Simulation summary

ScYAl2N4 [P2/m, monoclinic] was studied in DFT (PBEsol), where its formation energy equals -1.5 eV atom⁻¹.

In the lab, Ni2Si (Pnma) shows a formation enthalpy of -141 kJ/mol (thermochemical value of Oelsen and Samson-Himmelstjerna). Ni2Si (dinickel silicide) [Fm-3m, cubic] was studied in r2SCAN meta-GGA, where its formation energy equals -0.4 eV atom⁻¹.

Within r2SCAN+D3(BJ)-ATM, KLuO2 [P6_3/mmc, hexagonal] is found to have a formation energy of -3.1 eV atom⁻¹.

Cd2Zn2SSe3 [R3m, rhombohedral] was studied in MACE-MPA-0 (machine-learned potential), where its formation energy equals -0.6 eV atom⁻¹.

NbW2Mo9 [Immm, orthorhombic] was studied in PET-OMAD-S (machine-learned potential), where its formation energy equals 0.0 eV atom⁻¹.

Within PET-MAD-S 1.6 (machine-learned potential), CaSnZnSb2 [Cmc2_1, orthorhombic] (remark: doubtful: it relaxed to a cell whose proportions differ from the given one's by over 8%) is found to have a formation energy of -0.4 eV atom⁻¹.

Within r2SCAN+SOC, YLu3Sb2Se2 [Cm, monoclinic] is found to have a formation energy of -1.6 eV atom⁻¹.

Within HSE06 hybrid DFT, MgCdHgZnTe4 [Pm, monoclinic] is found to have a formation energy of -0.6 eV atom⁻¹.

Within optB86b-vdW, NiCu2Pt [P4/mmm, tetragonal] is found to have a formation energy of -0.1 eV atom⁻¹.

Within HSE06 hybrid DFT, Sr2PdAl2Ga [P-6m2, hexagonal] (remark: doubtful: it includes the strain energy of another functional's geometry) is found to have a formation energy of -0.5 eV atom⁻¹.

Within OFR2, SrHN [I4mm, tetragonal] is found to have a formation energy of -0.8 eV atom⁻¹.

Ba2CdTe2F2 [P-4m2] was studied in SevenNet-0 (machine-learned potential), where its formation energy equals -2.3 eV atom⁻¹.

Within r2SCAN meta-GGA, Y2NbVO8 [I-4m2, tetragonal] is found to have a formation energy of -3.4 eV atom⁻¹.

Within r2SCAN+SOC, Ba3SrSi2S8 [C2, monoclinic] is found to have a formation energy of -1.8 eV atom⁻¹.

Sr2CuO2F2 [I4/mmm, tetragonal] was studied in DFT-LDA, where its formation energy equals -3.0 eV atom⁻¹.

Cs2AgRhH6 [P-3m1, trigonal] was studied in LAK, where its formation energy equals -0.3 eV atom⁻¹.

CaAgIn2 [R3m, rhombohedral] was studied in MS0, where its formation energy equals -0.4 eV atom⁻¹.

Within WC, LaCuSnS3 [Ama2, orthorhombic] (remark: doubtful: it includes the strain energy of another functional's geometry) is found to have a formation energy of -1.1 eV atom⁻¹.

Within optB88-vdW, SrRuRhAs2 [I-4m2] is found to have a formation energy of -0.7 eV atom⁻¹.

Within HSE06 hybrid DFT, LuZrPSe [R3m, rhombohedral] (remark: doubtful: it includes the strain energy of another functional's geometry) is found to have a formation energy of -1.7 eV atom⁻¹.

Within r2SCAN meta-GGA, GaAlPSb [P3m1, trigonal] is found to have a formation energy of -0.4 eV atom⁻¹.

Within r2SCAN meta-GGA, V3IrPt2 [C2/m, monoclinic] is found to have a formation energy of -0.6 eV atom⁻¹.

Within r2SCAN+rVV10, TiV3C4 [Pmm2] is found to have a formation energy of -0.1 eV atom⁻¹.

Within WC, LaTi2AlC [P4/mmm, tetragonal] (remark: doubtful: it includes the strain energy of another functional's geometry) is found to have a formation energy of -0.1 eV atom⁻¹.